## FeNi$_{2}$Ge (P4/mmm), +2% biaxial strain in the (001) plane
SevenNet-0 (machine-learned potential) results
remark: not the ground state
energy relative to the unstrained cell: 3.491 meV/atom
mean in-plane stress, positive in tension: 2.284 GPa

## NaSb (P4/mmm), +2% biaxial strain in the (001) plane
PET-OMat-S (machine-learned potential) results
volume: 27.1 Å³ per atom
expt.: unstrained NaSb (P21/c): volume 29.80 Å³/atom (diffraction)

## NaLiNb2S6 (R3)
PBE results
lowest optical phonon at the zone centre (negative if imaginary): 63.45 cm⁻¹

## AlB$_{3}$N$_{4}$ (P$\bar{6}$m2), at 6 GPa
PBE0 results
calculated band gap: 5.51 eV

## Pb3SnTi2O9 (Cm)
r2SCAN results
lowest optical phonon at the zone centre (negative if imaginary): -33.59 cm⁻¹

## CrFe$_{3}$O$_{6}$ (R3)
PBE results
lattice constant a: 5.026 Å
lattice constant c: 13.82 Å
density: 5.199 g/cm³
mean distance to the nearest neighbour: 1.941 Å

## SnSiO4 (P2), -1% uniaxial strain along [010]
r2SCAN results
remark: doubtful
hole mass (harmonic mean over directions): 5.661 m_e

## Sr$_{2}$BiTaO$_{6}$ (Amm2)
r2SCAN results
remark: doubtful
hole mass (harmonic mean over directions): 1.738 m_e

## FeS (F$\bar{4}$3m)
PBE results
net moment: 0.27 μB per atom

## α-NaAlO$_{2}$, +2.4% biaxial strain in the (0001) plane, other dimensions held
PBE+D3 results
remark: doubtful
hole mass (harmonic mean over directions): 2.124 m_e

## ordered Ba$_{0.5}$Ca$_{0.5}$NbO$_{3}$ (Imm2)
RPBE results
density of states within about 0.2 eV of the Fermi level: 0.261 states/eV per atom

## Na$_{3}$Cl$_{2}$Br (Immm)
PET-OMat-S+D3(BJ) (machine-learned potential) results
volume: 23.0 Å³ per atom

## Zn3S2Se (P3m1), +1.2% biaxial strain in the (11-20) plane
PBE+D3(BJ) results
mean electron mass: 0.14 electron masses

## TaSnSi (P3$_{2}$12)
r2SCAN results
calculated band gap: 0.00 eV

## ordered HgS$_{0.5}$Te$_{0.5}$ (Cm), on the lattice of Cd2STe
r2SCAN results
mean distance to the nearest neighbour: 2.620 Å
mean distance from the Hg site to its 4 nearest neighbours: 2.701 Å

## LiCa$_{3}$VO$_{6}$ (R$\bar{3}$c)
PBE+U results
volume: 11.9 Å³ per atom

## Pt$_{3}$Cd$_{3}$Ga$_{2}$ (Pmm2)
PBE results
volume: 18.7 Å³ per atom

## SrAl$_{2}$HfO$_{6}$ (P4/mmm)
PBEsol results
mean electron mass: 0.55 electron masses

## K2TaNbO6 (P4mm), -1.5% uniaxial strain along [100]
optB88-vdW results
mean electron mass: 0.41 electron masses

## EuSrVO4 (I4mm)
PET-OMat-S (machine-learned potential) results
elastic constant C44: 68.73 GPa

## In3As2Sb (I-4m2)
PBEsol results
mean distance to the nearest neighbour: 2.681 Å
lattice constant a: 4.418 Å
lattice constant c: 18.64 Å
mean distance from the In site to its 4 nearest neighbours: 2.702 Å

## PbCd3Se2Te2 (R3m)
PET-OMat-S (machine-learned potential) results
energy of formation: -0.39 eV per atom

## Ta$_{2}$Nb$_{2}$WC$_{5}$ (Imm2)
BLYP results
calculated band gap: 0.00 eV

## YHf2Nb (Pmm2), on the lattice of ScHf2Nb
PBE results
mean distance to the nearest neighbour: 3.018 Å
mean distance from the Y site to its 12 nearest neighbours: 3.145 Å